Crystal, Symmetry, Theory, Remark, Total magnetic moment per atom [Bohr magnetons per atom], lab value
Fe2CrWN4, #63, DFT (r2SCAN), -, 0.0, -
Ge3N4, Pmn21, DFT (r2SCAN), -, 0.0, -
Au7InGa3Rh3O14, #146, DFT (r2SCAN), -, 0.0, -
ZrSnO4, Cmmm, DFT (r2SCAN), -, 0.0, -
Ag, #53, DFT (r2SCAN), -, 0.0, -
MgBe3Te4, I-42m, r2SCAN+rVV10, -, 0.0, -
MgHg5S6, C2, hybrid DFT (HSE06), -, 0.0, -
LaMg12, #139, DFT (r2SCAN), -, 0.0, -
DyTcB2, #62, r2SCAN+rVV10, 4f moments left out, 0.0, -
Cs2CdTiMo4O16, #2, DFT (r2SCAN), -, 0.0, -
Cu2In2TeS3, #5, r2SCAN+rVV10, -, 0.0, -
CsInSb3As, #1, r2SCAN+rVV10, -, 0.0, -
Mg2PdAg, #225, DFT (r2SCAN), -, 0.0, -
CuBe2O2F, R-3m, r2SCAN+U, -, 0.0, -
OF, #15, r2SCAN+rVV10, -, 0.0, -
RbGaSi7P2, #6, hybrid DFT (HSE06), -, 0.0, -
In2GaAlSiTe4, P1, DFT (r2SCAN), -, 0.0, -
Cu2Zn3(AsO4)3, #15, r2SCAN+U, -, 0.0, -
TlMoO4, #164, DFT (PBEsol), -, 0.0, -
Hf2FeNiAs2, #122, DFT (r2SCAN), -, 0.0, -
Si2O(O2)3, #166, DFT (r2SCAN), -, 0.0, -
Li4LuSc3C2O4, #160, DFT (r2SCAN), -, 0.0, -
YCuO3, Pnma, r2SCAN+U+rVV10, -, 0.0, -
Heusler Co2MnSi, -, DFT (r2SCAN), -, 1.2, "saturation moment per atom 1.25 μB (Heusler L2_1, low temperature magnetometry)"